Computed values

MACE-MPA-0+D3(BJ) (machine-learned potential) gives Mg₃Sc₂O₆ (R3m) (remark: without LO-TO splitting) a highest optical phonon frequency at Γ of 650 1/cm.
HSE06 gives K₂HfWO₆ (Fm3̄m) (remark: without LO-TO splitting) a highest optical phonon frequency at Γ of 934 1/cm.
PBEsol predicts that HfCuGa (P-6m2) (remark: without LO-TO splitting) has a highest optical phonon frequency at Γ of 259 1/cm.
r2SCAN predicts that Sr2IrH5 (I4mm) (remark: without LO-TO splitting) has a highest optical phonon frequency at Γ of 1989 1/cm.
PET-MAD-S 1.6 (machine-learned potential) gives LiBa₂AgAs₂ (P6̄m2) (remark: without LO-TO splitting) a highest optical phonon frequency at Γ of 337 1/cm.
rVV10 predicts that ordered W₀.₅Mo₀.₅S₁.₅Te₀.₅ (P3m1) (at the lattice parameters of WVS₃Te) (remark: without LO-TO splitting) has a highest optical phonon frequency at Γ of 425 1/cm.
r2SCAN predicts that orthorhombic LaTaO₄ (-3.6% (010) biaxial strain, out-of-plane dimension fixed) (remark: without LO-TO splitting) has a highest optical phonon frequency at Γ of 856 1/cm. In experiments on unstrained LaTaO4 (P21/c), the highest zone-centre phonon is 832 cm⁻¹ (polycrystal, 97.5% dense, infrared reflectivity fit).
r2SCAN gives PtAg₃ (Pm3̄m) (remark: without LO-TO splitting) a highest optical phonon frequency at Γ of 177 1/cm.
HSE06 gives AgCl (P63/mmc) (remark: without LO-TO splitting) a highest optical phonon frequency at Γ of 219 1/cm. As measured, AgCl (Fm-3m) has a highest zone-centre phonon of 119 cm⁻¹ (25 K, far-infrared reflection).
LDA predicts that TiMnRhSi (F-43m) (remark: without LO-TO splitting) has a highest optical phonon frequency at Γ of 317 1/cm.
PBEsol gives Al₃NPAs (P3m1) (under uniaxial strain of +2% in the [11̄00] direction) (remark: without LO-TO splitting) a highest optical phonon frequency at Γ of 684 1/cm.
PBEsol predicts that CsLiMgO₂ (C2/m) (remark: without LO-TO splitting) has a highest optical phonon frequency at Γ of 577 1/cm.